formula & symmetry & system & functional & remark & magnetic moment [μB per atom] & lab value \\
\hline
PtNi & R-3m & - & LDA (VWN) & - & 0.50 & Ni0.5Pt0.5 (alloy, Fm-3m): saturation moment per atom 0.22 μB (average moment per atom) \\
SrMn₂F₆ & P-31m, No. 162 & - & DFT-r2SCAN & - & 1.11 & - \\
Co₂PdPt₅ & I4/mmm, No. 139 & - & LDA (VWN) & - & 0.70 & - \\
MnGaP₂O₈ & C2, No. 5 & - & PBEsol+SOC & - & 0.33 & - \\
MnGaSn & I4mm, No. 107 & +1.5% biaxial strain in the (001) plane, other dimensions held & LAK & - & 0.00 & - \\
Ni7Ge & Fm-3m & +2.4% biaxial strain in the (001) plane & MS1 & - & 0.49 & - \\
spinel MgV2O4 & Fd-3m & +2% biaxial strain in the (001) plane & DFT-PBEsol & not the ground state & 0.55 & - \\
Hf₂CrN₃ & Immm, No. 71 & +1.5% biaxial strain in the (001) plane, other dimensions held & AM05 & - & 0.40 & - \\
TiMn2O6 & P-31m & - & DFT-HSE06 & not the ground state & 0.67 & - \\
GdOF & R-3m & - & r2SCAN0 & - & 2.33 & - \\
Ca₃MnC₄ & C2/m, No. 12 & - & DFT-r2SCAN & - & 0.30 & - \\
D022 VPd3 & I4/mmm & - & GAM & - & 0.47 & - \\
Sr2OsRuFe2Si4 & C222 & - & DFT-HSE06 & not the ground state & 0.51 & - \\
VRuIrGa & F-43m, No. 216 & at 4.5 GPa & DFT-HSE06 & - & 0.25 & - \\
ScRuCo₂C & P4/mmm, No. 123 & -2% biaxial strain in the (001) plane & PBEsol+SOC & - & 0.19 & - \\
GdAu₂Si₂ & I4/mmm, No. 139 & - & PBEsol+SOC & - & 1.37 & - \\